{"formula": "CsCl-type TiCo", "case": "[111] axis strained by -2.25%, remaining dimensions unchanged", "xc": "LDA (VWN)", "N(E) within ~0.2 eV of E_F [states/eV per atom]": 1.359, "avg. Fermi velocity v_F [10⁵ m/s]": 3.243, "maximum site-projected spin moment [μB]": 0.000}
{"formula": "MgTiO3", "sg": "Cm, No. 8", "observed": "MgTiO3 (R-3): volume = 10.25 Å³/atom (diffraction)", "xc": "DFT (PBEsol)", "volume per atom [Å³ per atom]": 9.8}